First-principles data

Sr2Sb2O7 (strontium pyroantimonate) (space group Cmcm)
functional: r2SCAN
mean atomic volume: 14 Å³ per atom

PbTe3 (space group P4/mmm)
functional: SG4
mean atomic volume: 32 Å³ per atom

ZnTiO3 (space group P-1)
functional: SevenNet-l3i5 (machine-learned potential)
mean atomic volume: 15 Å³ per atom

intermetallic Y3Ir (space group Pnma)
functional: PET-OMat-S (machine-learned potential)
mean atomic volume: 27 Å³ per atom

Hg3Mg6Se4S2Te3 (space group Cm)
functional: HSE06
mean atomic volume: 28 Å³ per atom

intermetallic MnPd3Al4 (space group P4/mmm)
functional: r2SCAN
remark: doubtful
mean atomic volume: 14 Å³ per atom

intermetallic YIr4Ga6 (space group I-42m)
functional: PET-OMAD-S (machine-learned potential)
mean atomic volume: 18 Å³ per atom

Mg4Se3O (space group Pm-3m)
functional: HSE06
mean atomic volume: 18 Å³ per atom

intermetallic TiCoNiGa (space group F-43m)
functional: MACE-MPA-0 (machine-learned potential)
mean atomic volume: 13 Å³ per atom

LaScVAsO8 (space group I-4m2)
functional: HSE06
mean atomic volume: 13 Å³ per atom

Mg2ZnHgSSe3 (space group Pm)
functional: PBEsol
mean atomic volume: 25 Å³ per atom

GeTe (germanium monotelluride) (space group P4/m)
functional: AM05
mean atomic volume: 32 Å³ per atom
observed: GeTe (Fm-3m): volume 26.81 Å³/atom (diffraction)

GeSb3 (space group R-3m)
functional: HSE06
mean atomic volume: 29 Å³ per atom

Cd4S3Se (space group Pmn21)
functional: Stillinger-Weber (force field)
mean atomic volume: 26 Å³ per atom

SrCaZn2O4 (space group Pmn21)
functional: PBEsol
mean atomic volume: 13 Å³ per atom

Cs2KRbTe4Se2 (space group Cm)
functional: PBEsol
mean atomic volume: 39 Å³ per atom

intermetallic La2PdIn2 (space group C2/m)
functional: PBEsol
mean atomic volume: 28 Å³ per atom

rubidium rhenium bromide Rb2ReBr6 (space group Fm-3m)
functional: PBEsol
remark: not the ground state
mean atomic volume: 32 Å³ per atom

intermetallic NbMnNiAl (space group F-43m)
functional: LDA
mean atomic volume: 13 Å³ per atom

intermetallic ZrScCo4Al2 (space group P4/mmm)
functional: HSE12s
remark: doubtful
mean atomic volume: 16 Å³ per atom

NiCu (space group Pmma)
functional: r2SCAN
mean atomic volume: 11 Å³ per atom

As4O2SeS3 (space group Cm)
functional: rev-vdW-DF2
mean atomic volume: 20 Å³ per atom

gold indium antimonide Au4In3Sb (space group Pmm2)
functional: PET-OMat-S (machine-learned potential)
remark: doubtful: it relaxed to a cell whose proportions differ from the given one's by over 8%
mean atomic volume: 22 Å³ per atom

lanthanum copper oxide LaCuO3 (space group P21/c)
functional: HSE06
mean atomic volume: 15 Å³ per atom
observed: LaCuO3 (P4/mmm): volume 11.59 Å³/atom (diffraction)

CdZn2S2Se (space group P63mc)
functional: Stillinger-Weber (force field)
mean atomic volume: 22 Å³ per atom

zirconium cobalt silicide ZrCoSi (space group P21/m)
functional: r2SCAN
mean atomic volume: 15 Å³ per atom

ruthenium cobalt aluminum silicide RuCo4Al2Si3 (space group Amm2)
functional: PET-OMat-S (machine-learned potential)
mean atomic volume: 11 Å³ per atom

PbSbO2I (space group Cmcm)
functional: PBEsol
mean atomic volume: 21 Å³ per atom

intermetallic TiCo3 (space group P63/mmc)
functional: MEAM (force field)
mean atomic volume: 12 Å³ per atom
observed: TiCo3 (Pm-3m): volume 11.80 Å³/atom (diffraction)

ZrSe3 (space group P21/m)
functional: HSE06+D3
mean atomic volume: 24 Å³ per atom
observed: volume 23.89 Å³/atom (diffraction)

ordered Ta0.5Nb0.5Se4 (space group P422)
functional: r2SCAN
mean atomic volume: 23 Å³ per atom

Mg3Ir2PdIn3 (space group P-62m)
functional: PET-OMat-S (machine-learned potential)
mean atomic volume: 19 Å³ per atom